{"compound": "TiSiC2", "space_group": "P3m1", "method": "PET-MAD-S 1.6 (machine-learned potential)", "Voigt–Reuss–Hill shear modulus [GPa]": 105.8, "polycrystalline Young's modulus (Hill) [GPa]": 266.1, "C11 [GPa]": 356.4, "C12 [GPa]": 104.6, "C13 [GPa]": 86.12, "C33 [GPa]": 381.0}
{"compound": "ordered Cd0.25Zn0.75Se", "space_group": "P-43m", "method": "PBEsol", "Voigt–Reuss–Hill shear modulus [GPa]": 23.75, "polycrystalline Young's modulus (Hill) [GPa]": 63.05, "C11 [GPa]": 80.39, "C12 [GPa]": 51.15, "C44 [GPa]": 32.88}
{"compound": "Sr2SnPbO6", "space_group": "P4mm", "method": "SevenNet-0 (machine-learned potential)", "Voigt–Reuss–Hill shear modulus [GPa]": 53.18, "polycrystalline Young's modulus (Hill) [GPa]": 136.5, "relative total energy (Pmm2 phase taken as zero) [meV/atom]": -0.42, "Poisson's ratio (Voigt–Reuss–Hill average)": 0.283, "longitudinal wave speed cL in a polycrystal [km s⁻¹]": 5.156, "shear sound speed (polycrystalline) [km s⁻¹]": 2.835}
{"compound": "YInN2", "space_group": "R-3m", "method": "PET-MAD-S 1.6 (machine-learned potential)", "Voigt–Reuss–Hill shear modulus [GPa]": 85.03, "polycrystalline Young's modulus (Hill) [GPa]": 221.3, "C11 [GPa]": 336.2, "C12 [GPa]": 121.9, "C13 [GPa]": 106.4, "C33 [GPa]": 330.6}
{"compound": "ordered In0.5Al0.5N", "space_group": "P3m1", "method": "MACE-MPA-0 (machine-learned potential)", "Voigt–Reuss–Hill shear modulus [GPa]": 64.30, "polycrystalline Young's modulus (Hill) [GPa]": 168.2, "C11 [GPa]": 232.5, "C12 [GPa]": 101.8, "C13 [GPa]": 88.38, "C33 [GPa]": 296.8}
{"compound": "Mg5Cd3S8", "space_group": "P-4", "method": "SevenNet-0 (machine-learned potential)", "Voigt–Reuss–Hill shear modulus [GPa]": 19.43, "polycrystalline Young's modulus (Hill) [GPa]": 52.02, "C11 [GPa]": 68.53, "C12 [GPa]": 46.28, "C13 [GPa]": 46.40, "C33 [GPa]": 68.90}
{"compound": "HfZrTiN3", "space_group": "P-3m1", "system": "P-3m1 configuration, 33% heteroatomic pairs", "method": "MACE-MPA-0 (machine-learned potential)", "Voigt–Reuss–Hill shear modulus [GPa]": 135.6, "polycrystalline Young's modulus (Hill) [GPa]": 346.9, "highest Γ-point phonon frequency of the simulation cell [cm^-1]": 506.7, "energy relative to the P3m1 ordering [meV/atom]": 0.904, "Poisson's ratio (Voigt–Reuss–Hill average)": 0.279, "longitudinal wave speed cL in a polycrystal [km s⁻¹]": 7.054}
{"compound": "LiTaO3", "space_group": "Cmcm", "observed": "LiTaO3 (R3c): Young's modulus 200 GPa (approximate value); LiTaO3 (trigonal, R3c): shear modulus 92.02 GPa (298 K, Hill average of single-crystal elastic constants)", "method": "SevenNet-l3i5 (machine-learned potential)", "Voigt–Reuss–Hill shear modulus [GPa]": 15.05, "polycrystalline Young's modulus (Hill) [GPa]": 41.84, "relative total energy (R3c phase taken as zero) [meV/atom]": 144.6}
{"compound": "Ge7Si5", "space_group": "Cm", "method": "PET-OMat-S (machine-learned potential)", "Voigt–Reuss–Hill shear modulus [GPa]": 50.95, "polycrystalline Young's modulus (Hill) [GPa]": 122.9, "Poisson's ratio (Voigt–Reuss–Hill average)": 0.206, "empirically estimated Vickers hardness [GPa]": 7.693, "longitudinal wave speed cL in a polycrystal [km s⁻¹]": 5.840, "shear sound speed (polycrystalline) [km s⁻¹]": 3.552}
{"compound": "ScAlTa2O8", "space_group": "Imm2", "method": "SevenNet-0 (machine-learned potential)", "Voigt–Reuss–Hill shear modulus [GPa]": 92.03, "polycrystalline Young's modulus (Hill) [GPa]": 238.9}
{"compound": "CaCdPCl", "space_group": "Pmm2", "method": "PET-OMat-S (machine-learned potential)", "Voigt–Reuss–Hill shear modulus [GPa]": 22.34, "polycrystalline Young's modulus (Hill) [GPa]": 56.32, "Poisson's ratio (Voigt–Reuss–Hill average)": 0.261, "longitudinal wave speed cL in a polycrystal [km s⁻¹]": 4.295, "shear sound speed (polycrystalline) [km s⁻¹]": 2.444, "Debye temperature ΘD from the average sound velocity [K]": 279.2}
{"compound": "argutite (germanium dioxide)", "observed": "shear modulus 150.8 GPa (rutile structure, 298 K, isotropic average), Young's modulus 378 GPa (tetragonal), C11 337.2 GPa (rutile structure, 298 K), C12 188.2 GPa (single crystal, ultrasonics), C13 187.4 GPa (rutile structure, 298 K)", "method": "PBE", "Voigt–Reuss–Hill shear modulus [GPa]": 122.2, "polycrystalline Young's modulus (Hill) [GPa]": 305.1, "C11 [GPa]": 257.3, "C12 [GPa]": 141.6, "C13 [GPa]": 149.9}
{"compound": "ordered MgSn0.5Si0.5O3", "space_group": "R3", "method": "rigid-ion Morse (force field)", "Voigt–Reuss–Hill shear modulus [GPa]": 74.29, "polycrystalline Young's modulus (Hill) [GPa]": 193.5, "C11 [GPa]": 328.6, "C12 [GPa]": 140.4, "C13 [GPa]": 76.67, "C33 [GPa]": 252.6}
{"compound": "CoPtPdNi", "space_group": "Pmmm", "method": "EAM (force field)", "Voigt–Reuss–Hill shear modulus [GPa]": 59.48, "polycrystalline Young's modulus (Hill) [GPa]": 163.0, "Poisson's ratio (Voigt–Reuss–Hill average)": 0.370, "longitudinal wave speed cL in a polycrystal [km s⁻¹]": 4.621, "shear sound speed (polycrystalline) [km s⁻¹]": 2.097, "Debye temperature ΘD from the average sound velocity [K]": 300.4}
{"compound": "L12 MnZn3", "space_group": "Pm-3m", "method": "SevenNet-l3i5 (machine-learned potential)", "remark": "not the ground state", "Voigt–Reuss–Hill shear modulus [GPa]": 24.90, "polycrystalline Young's modulus (Hill) [GPa]": 69.02, "C11 [GPa]": 115.1, "C12 [GPa]": 93.42, "C44 [GPa]": 43.04, "Poisson's ratio (Voigt–Reuss–Hill average)": 0.386}
{"compound": "MnFePtNi", "space_group": "Pmmm", "method": "PET-OMat-S (machine-learned potential)", "Voigt–Reuss–Hill shear modulus [GPa]": 71.02, "polycrystalline Young's modulus (Hill) [GPa]": 175.3}
{"compound": "indium monotelluride", "space_group": "P63/mmc", "system": "fixed InSe cell", "method": "PBE+D3(BJ)", "remark": "doubtful", "Voigt–Reuss–Hill shear modulus [GPa]": 18.02, "polycrystalline Young's modulus (Hill) [GPa]": 49.01, "C11 [GPa]": 76.79, "C12 [GPa]": 44.63, "C13 [GPa]": 42.10, "C33 [GPa]": 120.5}
{"compound": "zinc-blende GaN", "space_group": "F-43m", "observed": "C11 285 GPa (4.7 K, picosecond acoustics); GaN (F-43m): Young's modulus 293 GPa (film, Berkovich nanoindentation), C12 149 GPa (film, 515 nm, 295 K, surface Brillouin scattering), C44 157.7 GPa (film, 515 nm, 295 K, surface Brillouin scattering); GaN (P63mc): Poisson's ratio 0.23 (biaxial strain, survey of literature data, x-ray lattice strain); GaN (hexagonal, P63mc): shear modulus 121 GPa (Voigt average of measured single-crystal stiffnesses)", "method": "PET-MAD-S 1.6 (machine-learned potential)", "Voigt–Reuss–Hill shear modulus [GPa]": 110.2, "polycrystalline Young's modulus (Hill) [GPa]": 276.9, "C11 [GPa]": 273.6, "C12 [GPa]": 147.1, "C44 [GPa]": 159.9, "Poisson's ratio (Voigt–Reuss–Hill average)": 0.256}
{"compound": "CoAgCu4", "space_group": "Cm", "method": "PET-OMat-S (machine-learned potential)", "Voigt–Reuss–Hill shear modulus [GPa]": 42.28, "polycrystalline Young's modulus (Hill) [GPa]": 114.7, "Poisson's ratio (Voigt–Reuss–Hill average)": 0.356, "longitudinal wave speed cL in a polycrystal [km s⁻¹]": 4.541, "shear sound speed (polycrystalline) [km s⁻¹]": 2.146, "Debye temperature ΘD from the average sound velocity [K]": 308.2}
{"compound": "CuAu-type In0.5Ga0.5P", "method": "MACE-MPA-0 (machine-learned potential)", "Voigt–Reuss–Hill shear modulus [GPa]": 36.21, "polycrystalline Young's modulus (Hill) [GPa]": 93.48, "C11 [GPa]": 126.9, "C12 [GPa]": 38.45, "C13 [GPa]": 57.80, "C33 [GPa]": 108.5}
{"compound": "FeCoPtNi", "space_group": "Pmmm", "method": "EAM (force field)", "Voigt–Reuss–Hill shear modulus [GPa]": 51.75, "polycrystalline Young's modulus (Hill) [GPa]": 142.1, "Poisson's ratio (Voigt–Reuss–Hill average)": 0.372, "longitudinal wave speed cL in a polycrystal [km s⁻¹]": 4.416, "shear sound speed (polycrystalline) [km s⁻¹]": 1.992, "Debye temperature ΘD from the average sound velocity [K]": 294.3}
{"compound": "Bi4PO4Cl", "space_group": "C2/m", "method": "PBEsol", "Voigt–Reuss–Hill shear modulus [GPa]": 33.83, "polycrystalline Young's modulus (Hill) [GPa]": 87.07}
{"compound": "ordered Sn0.5Ge0.5O2", "space_group": "Cmmm", "method": "PBEsol", "Voigt–Reuss–Hill shear modulus [GPa]": 106.9, "polycrystalline Young's modulus (Hill) [GPa]": 275.4}
{"compound": "InAlO3", "space_group": "R3c", "method": "PBE", "Voigt–Reuss–Hill shear modulus [GPa]": 94.38, "polycrystalline Young's modulus (Hill) [GPa]": 238.4, "C11 [GPa]": 351.5, "C12 [GPa]": 142.9, "C13 [GPa]": 81.35}
{"compound": "ordered Cd0.5Hg0.5Te", "space_group": "Cm", "method": "MACE-MPA-0+D3(BJ) (machine-learned potential)", "Voigt–Reuss–Hill shear modulus [GPa]": 11.75, "polycrystalline Young's modulus (Hill) [GPa]": 32.02, "Poisson's ratio (Voigt–Reuss–Hill average)": 0.362, "longitudinal wave speed cL in a polycrystal [km s⁻¹]": 2.850, "shear sound speed (polycrystalline) [km s⁻¹]": 1.325, "Debye temperature ΘD from the average sound velocity [K]": 135.5}
{"compound": "Cs2TaNbO6", "space_group": "P4/mmm", "method": "PBEsol", "Voigt–Reuss–Hill shear modulus [GPa]": 123.5, "polycrystalline Young's modulus (Hill) [GPa]": 303.7, "C11 [GPa]": 369.7, "C12 [GPa]": 96.05, "C13 [GPa]": 95.92}
{"compound": "cubic lead zirconate", "space_group": "Pm-3m", "observed": "C11 180.3 GPa (cubic perovskite, single crystal, paraelectric phase, softened close to the antiferroelectric transition temperature, Brillouin light scattering), C44 62.6 GPa (cubic perovskite, single crystal, paraelectric phase, close to the antiferroelectric transition temperature, Brillouin light scattering)", "method": "PBE", "Voigt–Reuss–Hill shear modulus [GPa]": 78.14, "polycrystalline Young's modulus (Hill) [GPa]": 201.0, "C11 [GPa]": 294.1, "C12 [GPa]": 88.16, "C44 [GPa]": 64.89}
{"compound": "ScInGa2O6", "space_group": "P3m1", "method": "PBEsol", "Voigt–Reuss–Hill shear modulus [GPa]": 56.50, "polycrystalline Young's modulus (Hill) [GPa]": 153.3, "C11 [GPa]": 263.0, "C12 [GPa]": 195.7, "C13 [GPa]": 105.6}
{"compound": "Mo3FeN4", "space_group": "P2/m", "method": "MACE-MPA-0 (machine-learned potential)", "Voigt–Reuss–Hill shear modulus [GPa]": 154.7, "polycrystalline Young's modulus (Hill) [GPa]": 404.2}
{"compound": "ScAl5WO12", "space_group": "P1", "method": "SevenNet-l3i5 (machine-learned potential)", "Voigt–Reuss–Hill shear modulus [GPa]": 73.39, "polycrystalline Young's modulus (Hill) [GPa]": 193.5}
{"compound": "Au3Mg", "space_group": "Pm-3m", "method": "EAM (force field)", "Voigt–Reuss–Hill shear modulus [GPa]": 27.50, "polycrystalline Young's modulus (Hill) [GPa]": 77.09, "C11 [GPa]": 148.0, "C12 [GPa]": 121.5, "C44 [GPa]": 44.59, "Poisson's ratio (Voigt–Reuss–Hill average)": 0.401}
{"compound": "barium indium tantalate", "space_group": "P4/mmm", "method": "PET-OMAD-S (machine-learned potential)", "Voigt–Reuss–Hill shear modulus [GPa]": 82.36, "polycrystalline Young's modulus (Hill) [GPa]": 207.7, "C11 [GPa]": 298.7, "C12 [GPa]": 90.50, "C13 [GPa]": 78.96, "C33 [GPa]": 223.6}